{"compound": "ZrSiO4", "space_group": "Cmmm", "experiment": "ZrSiO4 (I41/amd): volume 10.88 Å³/atom (diffraction)", "method": "PBEsol+U", "average volume per atom [A^3/atom]": 10.3}
{"compound": "rhombohedral ordered Sc0.5In0.5N", "space_group": "R-3m, no. 166", "system": "under 6 GPa", "method": "DFT (PBE)", "average volume per atom [A^3/atom]": 12.0}
{"compound": "KNbO3", "space_group": "P4mm", "system": "-0.75% uniaxial strain along [110]", "experiment": "unstrained KNbO3 (P4mm): volume 12.98 Å³/atom (diffraction)", "method": "r2SCAN+D3(BJ)-ATM", "average volume per atom [A^3/atom]": 12.8}
{"compound": "rhombohedral FeCu", "space_group": "R-3m, no. 166", "method": "DFT (PBEsol)", "average volume per atom [A^3/atom]": 11.3}
{"compound": "monoclinic Nb2MoVO8", "space_group": "Pm, no. 6", "system": "uniaxially strained by -2% along [100]", "method": "MACE-MPA-0 (machine-learned potential)", "remark": "doubtful: it relaxed to a cell whose proportions differ from the given one's by over 8%", "average volume per atom [A^3/atom]": 12.2}
{"compound": "cubic CsRbSnCl6", "space_group": "F-43m, no. 216", "method": "DFT (PBE)", "average volume per atom [A^3/atom]": 32.9}
{"compound": "monoclinic Co2Pt5NiSi8", "space_group": "Cm, no. 8", "system": "uniaxially strained by -1% along [100]", "method": "DFT (PBEsol)", "average volume per atom [A^3/atom]": 13.5}
{"compound": "Pd4ZnPb", "space_group": "P-6m2", "method": "PET-OMat-S (machine-learned potential)", "average volume per atom [A^3/atom]": 16.8}
{"compound": "orthorhombic ordered Mg0.25Zn0.5Hg0.25Se", "space_group": "Pmm2, no. 25", "system": "(001) biaxial strain, ε = +0.5%", "method": "MACE-MPA-0 (machine-learned potential)", "average volume per atom [A^3/atom]": 26.3}
{"compound": "LiInCl2", "space_group": "R-3m", "system": "at 9 GPa", "method": "DFT (PBE)", "average volume per atom [A^3/atom]": 18.6}
{"compound": "trigonal MoAlN2", "space_group": "P3m1, no. 156", "method": "rSCAN", "average volume per atom [A^3/atom]": 11.1}
{"compound": "BaSrHf2O6", "space_group": "P4/mmm", "system": "at 3 GPa", "method": "DFT (PBE)", "average volume per atom [A^3/atom]": 14.2}